DFT results

BeSTeZn (Cm) by evGW0@r2SCAN → calculated band gap 2.75 eV
Au$_{4}$TiZn$_{3}$ (Cmmm) by r2SCAN → calculated band gap 0.00 eV
In$_{2}$LaMgPd$_{4}$(11-20) surface (R-3m), t$_{film}$ = 4.5 Å by HSE06 → calculated band gap 0.00 eV
HfS$_{8}$TiZr$_{2}$ (C222) by HSE06 → calculated band gap 0.90 eV
Cu$_{2}$MgSe$_{2}$(11-20) surface (R-3m), t$_{film}$ = 15.7 Å by r2SCAN → calculated band gap 0.88 eV
CuGaRhTa (F-43m) by WC (remark: doubtful: the gap is so narrow that the bands may be crossed or inverted) → calculated band gap 0.06 eV
MgHfNi (P-62m) by HSE06 → calculated band gap 0.00 eV
scheelite-type AsO$_{4}$Y (I4$_{1}$/a) by PBEsol → calculated band gap 3.77 eV
La$_{2}$O$_{7}$Ti$_{2}$(110) surface (C2/m), t$_{film}$ = 17.3 Å by HISS → calculated band gap 6.13 eV; vs measured: bulk La2O7Ti2 (P21): optical gap = 4.0 eV
Ru3Ir2NiAl2, (110) film, about 8 Å thick (on the ordered crystal's own axes), with Cu for the outermost Al by PBEsol → calculated band gap 0.00 eV
CdLi$_{2}$Rb$_{2}$Se$_{4}$Zn (C222) by DD-r2SCANH → calculated band gap 3.39 eV
AuGeTe$_{4}$, (100) slab, thickness ≈ 10 Å, indices referred to the ordered cell, Se substituted for the outermost Te by PBEsol → calculated band gap 0.00 eV
Li$_{6}$O$_{6}$U(10-11) surface (R-3m), t$_{film}$ = 10.3 Å by HSEsol → calculated band gap 4.15 eV
Al$_{2}$MgS$_{4}$ (I-42m) by GW (G₀W₀@HSE06) → calculated band gap 5.02 eV; vs measured: Al2MgS4 (Pnma): band gap = 4.33 eV (single crystal, 13 K, optical absorption)
FeCo3Pd2 (P3m1), (11-20) surface, 6.5 Å film by LDA → calculated band gap 0.00 eV
LiNaSe$_{2}$Zn(110) surface (C2/m), t$_{film}$ = 15.2 Å by HSE06 → calculated band gap 2.77 eV
Au$_{5}$Hf$_{3}$ (P4/mmm) by HSE06 → calculated band gap 0.00 eV
O$_{4}$TaTi (P2/c) by PBEsol+DMFT → calculated band gap 0.00 eV
BaGa$_{2}$Si$_{2}$Sr$_{2}$, (010) slab, thickness ≈ 12 Å, indices referred to the ordered cell, Na substituted for the outermost Ba by HSE06 → calculated band gap 0.00 eV
LaNi$_{2}$Si$_{2}$(100) surface (P4/nmm), t$_{film}$ = 6.1 Å by HSE06 → calculated band gap 0.00 eV
CuNiS$_{3}$Sb (P2$_{1}$2$_{1}$2$_{1}$) by r2SCAN → calculated band gap 0.50 eV
HfO$_{4}$Zr(110) surface (I4$_{1}$/amd), t$_{film}$ = 3.6 Å by LDA → calculated band gap 3.45 eV
CFSr(010) surface (C2/m), t$_{film}$ = 6.1 Å by LDA → calculated band gap 3.19 eV
SbSc$_{2}$Se(001) surface (Pmmn), t$_{film}$ = 6.9 Å by PBEsol → calculated band gap 0.00 eV